Calculated properties

[LDA] YVO4 (space group I4_1/amd, No. 141) (remark: without LO-TO splitting): ω_max(Γ) = 921 cm⁻¹ [experiment: highest zone-centre phonon = 891 cm⁻¹ (powder, FT-Raman)]
[HSE] CaGa2O4 (space group Pna21): electronic contribution to the dielectric constant = 3.11